At the MACE-MPA-0 (machine-learned potential) level, strontium zirconate in R3̄c shows a volume of 14 Å³/atom. When SrZrO3 (Pnma) is measured, the volume is 13.79 Å³/atom (diffraction).
At the hybrid DFT (HSE06) level, Ta₃PdAu₂ in P4/mmm shows a lowest optical phonon at the zone centre (negative if imaginary) of 65.01 cm⁻¹.
At the DFT (r2SCAN) level, LaBiO₂Te in P2₁/m shows a calculated smallest direct gap of 2.142 eV.
According to DFT (LDA), CuCoP₂O₇ in C2 (at p = 16 GPa) (remark: doubtful: the run may have ended in a false, metastable or unconverged electronic or spin state) has a magnetic moment of 0.3 μB/atom.
At the DFT (PBEsol) level, LuZrSi2 in Amm2 (remark: without LO-TO splitting) shows a highest zone-center phonon of 374 cm-1.
At the PET-MAD-S 1.6 (machine-learned potential) level, Mo₄Pt₅Pd in P4/mmm shows a lowest optical phonon at the zone centre (negative if imaginary) of 39.61 cm⁻¹.
According to DFT (PBEsol), LaRhNiSnSb in P4/nmm (ε_biax = -3% in the (100) plane) has a volume of 19 Å³/atom.
At the DFT (r2SCAN) level, MgMoN₂ in P6₃mc shows a calculated smallest direct gap of 1.538 eV.
At the DFT (r2SCAN) level, BaMgAg₂Al in I4̄m2 (uniaxially strained by +0.5% along [110]) shows a lattice constant a of 4.533 Å, a lattice constant c of 12.17 Å, a density of 5.368 g/cm³, a mean distance to the nearest neighbour of 2.899 Å, a shortest distance from Ag to its first shell of neighbours of 2.742 Å and a longest distance from Ag to its first shell of neighbours of 3.000 Å.
At the DFT (PBEsol) level, Mg₂HgCdSe₄ in P3 shows a volume of 27 Å³/atom.
At the DFT (PBEsol) level, Pb₃Sn₂SSe₄ in R3m shows a volume of 27 Å³/atom.
At the PET-OMat-S (machine-learned potential) level, In₂AlNAs₂ in Imm2 shows a lowest optical phonon at the zone centre (negative if imaginary) of 30.93 cm⁻¹.
According to r²SCAN+D3(BJ), AlTaSe₄ in P2/m has a volume of 23 Å³/atom.
At the GAM level, Ni₂In in Pnma shows a density of states within about 0.4 eV of the Fermi level of 0.775 states/eV per atom.
At the MACE-MPA-0 (machine-learned potential) level, Fe₃Co₄Ni₃ in P3m1 (remark: without LO-TO splitting) shows a highest zone-center phonon of 265 cm-1.
According to hybrid DFT (HSE06), Ba₆MoWO₁₂ in R3̄ (ε_biax = -1% in the (101̄0) plane) has a calculated smallest direct gap of 4.036 eV, an energy relative to the unstrained cell of 1.606 meV/atom and a mean in-plane stress, positive in tension of -1.260 GPa.
According to DFT (r2SCAN), Co₃Ni₂ in P4/mmm has an elastic constant C13 of 159.5 GPa, an elastic constant C33 of 321.8 GPa, an elastic constant C44 of 142.9 GPa, a largest spin moment on one atom of 1.999 μB, a Poisson's ratio (Hill average) of 0.315 and a longitudinal speed of sound in a polycrystal of 6.095 km/s.
According to PET-OMat-S (machine-learned potential), Nb₅Mo in Cmmm has a bulk modulus of 181 GPa.
At the PET-MAD-S 1.6 (machine-learned potential) level, ZrNbSi₂Bi₂ in P4mm (uniaxially strained by -1.2% along [001]) shows a volume of 20 Å³/atom.
According to PBEsol+SOC, TiGa7 in Fm-3m (-0.5% biaxial strain in the (001) plane) has a volume of 16 Å³/atom.
According to BEEF-vdW, MgPbSe2 in P4/mmm has a lowest optical phonon at the zone centre (negative if imaginary) of -88.49 cm⁻¹.
According to SOGGA, In₂Al₅As₄Sb₃ in R3m has a formation energy of -0.1 eV/atom.
According to HSEsol, Hg₃Zn₃SSe₅ in P3m1 (cell parameters taken from Hg₃Cd₃SSe₅) has a calculated band gap of 0.3 eV.
According to PBEsol+SOC, Ba2RuCoO6 in Fm-3m has a magnetic moment of 0.5 μB/atom.
At the vdW-DF-cx level, MgAl in C2/m (cell parameters taken from MgGa) shows a density of states within about 0.2 eV of the Fermi level of 0.444 states/eV per atom.
According to rVV10, C₃H₆Cl₆Si₃ in P1̄ (at p = 1 GPa) has a hole mass (harmonic mean over directions) of 2.655 m_e.
According to DFT (PBEsol), GaAl₄PAs₄ in R3m has a calculated smallest direct gap of 1.339 eV.
According to DFT (r2SCAN), YZnGa in Imm2 (uniaxially strained by -3% along [001], zero transverse strain) has a density of states within about 0.2 eV of the Fermi level of 0.566 states/eV per atom.
According to SevenNet-0 (machine-learned potential), Mn₃Co₄Pt in P4̄m2 has a volume of 12 Å³/atom.
According to BEEF-vdW, Cd₆S₄SeTe in Cm (remark: doubtful: it includes the strain energy of another functional's geometry) has a formation energy of -0.6 eV/atom.
At the DFT (PBEsol) level, Sr₂TiRuO₆ in P4/mmm (P4/mmm chemical order, 67% hetero-pairs) shows a volume of 12 Å³/atom.
According to DFT (PBEsol), HgCd3Se2Te2 in P3m1 has a lowest optical phonon at the zone centre (negative if imaginary) of 21.23 cm⁻¹.